{"formula": "W₃Ir", "sg": "#223", "xc": "DFT (PBEsol)", "formation energy [eV atom⁻¹]": -0.03}
{"formula": "Cu2SiTeS2", "sg": "Cc", "xc": "PET-OMat-S (machine-learned potential)", "V/N [Å^3/atom]": 20.4}
{"formula": "Mn₃Sn", "sg": "#221", "xc": "MS-PBEl", "remark": "not the ground state", "V/N [Å^3/atom]": 15.1, "measured": "Mn3Sn (P63/mmc): volume = 15.77 Å³/atom (diffraction)"}
{"formula": "Be₄Se₃O", "sg": "#215", "xc": "r²SCAN0+SOC", "calculated band gap [eV]": 3.46}
{"formula": "CaAg₃Ga₂", "sg": "#65", "case": "(001) plane strained biaxially by -1%", "xc": "DFT (PBEsol)", "density of states N(E) averaged over approximately E_F ± 0.2 eV [states/eV per atom]": 0.331, "E(ε) − E(0) [meV/atom]": 1.715, "avg. in-plane stress (+ = tension) [GPa]": -1.486}
{"formula": "NbPt₂Zn₃", "sg": "#123", "case": "constrained to the NbNi₂Zn₃ lattice", "xc": "hybrid DFT (HSE06)", "calculated band gap [eV]": 0.00}
{"formula": "PtSn2S3Se3", "sg": "P3m1", "xc": "DFT-LDA", "remark": "doubtful: the gap is so narrow that the bands may be inverted", "orientationally averaged effective hole mass (harmonic average) [m0]": 1.123}
{"formula": "zincblende MgSe", "xc": "PET-MAD-S 1.6 (machine-learned potential)", "isotropic average of the lattice thermal conductivity tensor at room temperature [W/m·K]": 26.55, "mean κ_lat of the monoisotopic crystal at room temperature [W/m·K]": 29.74}
{"formula": "LaIrAs", "sg": "I41md", "case": "+2% biaxial strain in the (100) plane", "xc": "DFT (PBEsol)", "lowest q = 0 optical phonon frequency ν_opt (minus sign if imaginary) [1/cm]": 59.21}
{"formula": "AuCuIn₄", "sg": "#123", "case": "(110) plane strained biaxially by +1%", "xc": "DFT (r2SCAN)", "V/N [Å^3/atom]": 22.5}
{"formula": "ZrHfNb₂N₄", "sg": "#156", "xc": "OFR2", "formation energy [eV atom⁻¹]": -1.65}
{"formula": "BaCu₂P₂", "sg": "#139", "xc": "DFT (PBEsol)", "density of states N(E) averaged over approximately E_F ± 0.2 eV [states/eV per atom]": 0.479, "VRH shear modulus G [GPa]": 40.96, "isotropic Young's modulus in the Voigt–Reuss–Hill (VRH) scheme [GPa]": 103.9, "elastic stiffness coefficient c11 [GPa]": 160.6, "elastic stiffness coefficient c12 [GPa]": 26.91, "elastic stiffness coefficient c13 [GPa]": 58.96}